Simulation summary

cubic Laves phase SrPd2 [Fd-3m] was studied in DFT (PBEsol), where its lattice constant a equals 7.781 Å. Experiment gives it a = 7.8 Å (diffraction).

A sheet of MgSn2GeO4 [Pm] (1 layer) was studied in DFT (LDA) (remark: doubtful: it includes the strain energy of another functional's geometry), where its formation energy equals -1.68 eV/atom.

Within PBEsol+D3(BJ), orthorhombic ordered Sn0.5Si0.5O2 [Cmmm, #65] is found to have a volume of 9.8 Å³/atom.

Within DFT (LDA), SiO2 [P6222] is found to have a volume of 13.6 Å³/atom. Measurements on it find a volume of 13.23 Å³/atom (diffraction).

Within DFT (PBEsol), monoclinic Ge2CSi5 [Pm, #6] is found to have a density of 3.445 g/cm³, a mean distance to the nearest neighbour of 2.151 Å, a lattice constant a of 6.412 Å, a lattice constant b of 3.684 Å, a lattice constant c of 6.431 Å and a β of the conventional cell of 109.2 °.

Within DFT (PBE), a (11-20) slab of rhombohedral Ag2Na3Cl5 [R-3m, #166] (8.1 Å film) is found to have a mean distance to the nearest neighbour of 2.657 Å, a distance between the film's outermost nuclei of 6.271 Å and a shortest distance between two atoms of 2.528 Å.

The (110) surface of B2 ScAg [Pm-3m] (12.2 Å film) was studied in r2SCAN+rVV10, where its work function equals 3.78 eV.

antiperovskite Sr3NSb was studied in DFT (PBE), where its lattice constant a equals 5.216 Å, its density equals 4.665 g/cm³, its mean distance to the nearest neighbour equals 2.824 Å and its mean distance from Sb to its 12 nearest neighbours equals 3.688 Å. In experiments on Sr3NSb (Pm-3m), a = 5.173 Å (cubic antiperovskite).

A (11-20) slab of wurtzite AlAs (4.0 Å film) was studied in HSE06@PBE, where its electron affinity equals 3.40 eV. As measured, AlAs (F-43m) has an electron affinity of 3.5 eV (approximate value).

Within DFT (LDA), a (010) slab of orthorhombic Sn2CuAu [Pnnm, #58] (10.8 Å film) is found to have a mean distance to the nearest neighbour of 2.620 Å, a distance between the film's outermost nuclei of 9.269 Å and a shortest distance between two atoms of 2.577 Å.

Within DFT (PBEsol), a neutral vacancy on the selenium sublattice (V_Se) (next to 2 Ta and 1 Zr) in a sheet of TaZrHfSe6 (27-atom cell) is found to have a density of states within about 0.4 eV of the Fermi level of 0.344 states/eV per atom.

Within DFT (PBE), a neutral Li-on-Bi antisite in LiBiSe2 [R-3m] (28-atom cell, from the pure elements) is found to have a formation energy of 0.27 eV.

Within DFT (PBEsol), a (11-20) slab of rhombohedral AlInCTe [R3m, #160] (3.9 Å film) is found to have an ionization energy of 5.12 eV.

A (110) slab of tetragonal Al2CoRu [P4/mmm, #123] (4.1 Å film) was studied in DFT (PBEsol), where its density of states within about 0.2 eV of the Fermi level equals 1.445 states/eV per atom.

Within hybrid DFT (HSE06), a neutral vacancy on the oxygen sublattice (V_O) (site 2 of 4) in monoclinic ordered Hf0.5Ti0.5O2 [Pc, #7] (24-atom cell) is found to have a theoretical widest gap near the Fermi level of 3.296 eV and a theoretical gap between filled and empty levels of 1.285 eV. Measurements on Hf0.5Ti0.5O2 (orthorhombic, Pbcn) find an optical gap of 3.42 eV (nanostructure, nanocrystalline sputtered film, allowed indirect transition, optical transmission).

Within DFT (PBEsol), the (100) surface of YScInN3 [C2/m] (14.7 Å film) is found to have a mean distance to the nearest neighbour of 2.199 Å, a distance between the film's outermost nuclei of 13.06 Å and a shortest distance between two atoms of 2.083 Å.

A (110) slab of tetragonal NbVO4 [I4_1md, #109] (4.7 Å film) was studied in DFT (PBEsol), where its net magnetic moment equals 0.33 μB/atom.

The (010) surface of TiTaAl4 [Amm2] (7.7 Å film) was studied in DFT (PBE), where its density of states within about 0.2 eV of the Fermi level equals 0.489 states/eV per atom.

A (100) slab of orthorhombic AlZnPd4 [Pmn2_1, #31] (6.1 Å film) was studied in PET-MAD-S 1.6 (machine-learned potential), where its surface energy equals 1.61 J/m2.

monoclinic In2CuAgPd4 [Pm, #6] was studied in DFT (r2SCAN), where its density of states within about 0.4 eV of the Fermi level equals 0.318 states/eV per atom.

Within hybrid DFT (HSE06), a (001) slab of open-framework Si (Si24) (19.0 Å film, hydrogen-capped) is found to have a theoretical smallest direct gap of 1.139 eV. Experiment gives bulk Si (Cmcm) a smallest direct gap of 1.51 eV (single crystal, optical absorption).

tetragonal WMoCaSrO8 [I-4, #82] was studied in DFT (r2SCAN), where its theoretical band gap equals 4.07 eV.

A (010) slab of monoclinic ordered PtGe0.5Si0.5 [P2_1/m, #11] (5.5 Å film) was studied in DFT (PBEsol), where its mean distance to the nearest neighbour equals 2.404 Å, its distance between the film's outermost nuclei equals 3.837 Å and its shortest distance between two atoms equals 2.356 Å.

The neutral hydrogen interstitial (H_i) in trigonal MoWTaP3 [P3m1, #156] (24-atom cell, from the pure elements) was studied in WC (remark: doubtful: it includes the strain energy of another functional's geometry), where its formation energy equals 0.13 eV.

A 2D slab of MoSTe was studied in DFT (PBE), where its lattice constant a equals 3.365 Å, its mean distance to the nearest neighbour equals 2.532 Å, its height between the outermost atoms equals 3.377 Å and its mean distance from Mo to its 6 nearest neighbours equals 2.579 Å.

hexagonal Pt2Si3 [P6_3/mmc, #194] was studied in PET-OMAD-S (machine-learned potential), where its volume equals 15.8 Å³/atom.

A germanium substitutional on gallium (Ge_Ga) in tetragonal GaIn3P2As2 [P-4m2, #115] (1 in 4) was studied in DFT (PBE), where its theoretical gap between filled and empty levels equals 0.000 eV.

The (11-20) surface of CoPdNi [P3m1] (5.2 Å film) was studied in DFT (PBEsol), where its net magnetic moment equals 0.97 μB/atom.

Within hybrid DFT (HSE06), wurtzite AlP [P63mc] is found to have a theoretical widest gap near the Fermi level of 2.679 eV and a theoretical gap between filled and empty levels of 2.679 eV. As measured, AlP (phase not stated) has a band gap of 2.5 eV (indirect, at low temperature).

Within CHGNet 0.3.0+D3(BJ) (machine-learned potential), a 2D slab of trigonal GaYSe3 [P3m1, #156] (1 layer) is found to have a cleavage energy of 0.31 J/m2.

A (001)-oriented film of Na3PS4 (about 14 Å thick (on the ordered crystal's own axes), with O for the outermost S) was studied in WC, where its electron affinity equals 2.43 eV.

Within DFT (PBEsol), neutral interstitial phosphorus (P_i) in cubic AlB3P4 [P-43m, #215] (32-atom cell, from the pure elements) is found to have a formation energy of 3.17 eV.